Simulation summary

According to GGA-PBEsol, Na2ScBiSb [P4/nmm] has an electronic DOS in a window of about ±0.2 eV centered on the Fermi energy of 0.812 states/eV per atom. According to GGA-PBE, trigonal Al2BN3 [P3m1, #156] has an orientationally averaged effective hole mass (harmonic average) of 0.826 m0. At the GGA-PBE level, monoclinic Ge3SeSnTe3 [Cm, #8] (+1% biaxial strain parallel to (001)) shows a d_max from Te to its first coordination shell of 3.247 Å and a lattice strain Δd/d0 of the (001) planes of -0.659 %. When unstrained Ni3Sn4 (C2/m) is measured, the volume is 17.86 Å³/atom (diffraction). According to GGA-PBEsol, Ni3Sn4 [C2/m] (-1% biaxial strain in the (100) plane) has an average volume per atom of 17 Å3/atom. According to GGA-PBEsol, orthorhombic ordered W0.6Mo0.4Si2 [Fmmm, #69] (uniaxial strain ∥ [100]: +1.5%) has an average volume per atom of 13 Å3/atom. According to GGA-PBE, ThCr2Si2-type As2BaCo2 has a magnetization M of 0.2 μB per atom. At the GGA-PBE level, tetragonal OPbS [P4/nmm, #129] (same cell size and shape as MoOS) shows an electronic DOS in a window of about ±0.2 eV centered on the Fermi energy of 0.529 states/eV per atom. According to GGA-PBEsol, monoclinic GaIn3Se2Te2 [C2, #5] (+1.5% biaxial strain parallel to (010)) has a unit cell dimension a of 10.69 Å, a lattice parameter b of 8.079 Å, a c-axis lattice parameter of 6.770 Å, a mass per unit volume of 6.065 g/cc, a ⟨dNN⟩ of 2.737 Å and a shortest Ga nearest-neighbour distance of 2.453 Å. At the DFT-LDA level, tetragonal ordered CdS0.5Se0.5 [P-4m2, #115] (under biaxial strain of +3% in the (110) plane, other dimensions fixed) shows a strain energy Es of 17.25 meV/atom and an average in-plane stress (σxx + σyy)/2 (tensile > 0) of 3.335 GPa. As measured, Li2Ca (P63/mmc) has a formation enthalpy of -8.1 kJ/mol (by solution calorimetry). At the PET-OMat-S (machine-learned potential) level, Li2Ca [Fd-3m] shows a formation energy from the elements of 0.0 eV atom⁻¹. According to GGA-PBEsol, corundum (Al2O3) (at p = 12 GPa) has a relative change in volume ΔV/V0 of -4.389 %. At the GGA-PBE level, GaAl5PSb4As [Pm] shows a shortest Al nearest-neighbour distance of 2.432 Å and a d_max from Al to its first coordination shell of 2.710 Å. Experiment gives CuGaO2 (delafossite) an optical gap of 3.6 eV (direct absorption edge). According to GW (G0W0@PBEsol), 2H-CuGaO2 has a calculated bandgap energy of 1.9 eV. At the HSE level, cubic AlBiO6Sr2 [Fm-3m, #225] (same cell size and shape as Sr2AlTaO6) shows a calculated minimum direct band gap of 2.099 eV. According to GGA-PBE, trigonal Al2BInN4 [P3m1, #156] has a calculated bandgap energy of 1.1 eV. According to PBE+U, trigonal InO8ScV2 [P-3m1, #164] has an average volume per atom of 14 Å3/atom.